{"compound": "Zn2SSe", "space_group": "R3m", "method": "DFT (LDA)", "volume [Å3/atom]": 20}
{"compound": "rhombohedral perovskite LaAlO3", "method": "DFT-PBE", "volume [Å3/atom]": 11, "measured": "volume = 11.05 Å³/atom (diffraction)"}
{"compound": "Sn2Si2Ge3C", "space_group": "R3m", "method": "PET-OMAD-S (machine-learned potential)", "volume [Å3/atom]": 21}
{"compound": "B2 YZn", "space_group": "Pm-3m", "method": "DFT-PBE", "volume [Å3/atom]": 23, "measured": "volume = 22.90 Å³/atom (diffraction)"}
{"compound": "trigonal PdAgCuIn", "space_group": "P3m1", "method": "DFT-PBE", "volume [Å3/atom]": 17}
{"compound": "rhombohedral NaLiVBiO6", "space_group": "R3", "method": "DFT-PBEsol", "volume [Å3/atom]": 12}
{"compound": "monoclinic YInAlN3", "space_group": "Cm", "method": "DFT-PBE", "volume [Å3/atom]": 15}
{"compound": "tetragonal CdIn2Se4", "space_group": "P-42m", "method": "MACE-MPA-0 (machine-learned potential)", "volume [Å3/atom]": 31}
{"compound": "orthorhombic TiPtSi2", "space_group": "Pmn21", "method": "MACE-MPA-0 (machine-learned potential)", "volume [Å3/atom]": 14}
{"compound": "SnSi7", "space_group": "Pm", "method": "GFN1-xTB (tight binding)", "volume [Å3/atom]": 23}
{"compound": "orthorhombic BaSi", "space_group": "Cmcm", "method": "DFT (r2SCAN)", "volume [Å3/atom]": 32, "measured": "volume = 30.97 Å³/atom (diffraction)"}
{"compound": "monoclinic Na4SnO3", "space_group": "Cc", "method": "DFT-PBEsol", "volume [Å3/atom]": 17}
{"compound": "orthorhombic WMoSe4", "space_group": "Pmmn", "method": "rev-vdW-DF2", "volume [Å3/atom]": 21}
{"compound": "L10 PdAu", "space_group": "P4/mmm", "method": "DFT (r2SCAN)", "volume [Å3/atom]": 16}
{"compound": "hexagonal LaY", "space_group": "P63/mmc", "method": "PET-OMAD-S (machine-learned potential)", "volume [Å3/atom]": 33}
{"compound": "In2CTe", "space_group": "R3m", "method": "DFT-PBEsol", "volume [Å3/atom]": 24}
{"compound": "monoclinic BiAlO3", "space_group": "C2/m", "method": "DFT-PBE", "volume [Å3/atom]": 13}
{"compound": "zinc-blende InSb", "method": "MACE-MPA-0 (machine-learned potential)", "volume [Å3/atom]": 36, "measured": "volume = 34.12 Å³/atom (diffraction)"}
{"compound": "trigonal SnO2", "space_group": "P-3m1", "method": "SevenNet-l3i5+D3(BJ) (machine-learned potential)", "volume [Å3/atom]": 13, "measured": "SnO2 (P42/mnm): volume = 11.92 Å³/atom (diffraction)"}
{"compound": "monoclinic KO3Cl", "method": "PET-MAD-S 1.6 (machine-learned potential)", "volume [Å3/atom]": 17, "measured": "volume = 17.05 Å³/atom (diffraction)"}
{"compound": "rhombohedral HgZnS2", "space_group": "R3m", "method": "DFT-PBEsol", "volume [Å3/atom]": 22}
{"compound": "trigonal GaAlTe2", "space_group": "P3m1", "method": "PET-MAD-S 1.6+D3(BJ) (machine-learned potential)", "volume [Å3/atom]": 31}
{"compound": "monoclinic InGaS3", "space_group": "C2/m", "method": "DFT (r2SCAN)", "volume [Å3/atom]": 22}
{"compound": "rhombohedral WSSe", "space_group": "R3m", "method": "DFT (LDA)", "volume [Å3/atom]": 18}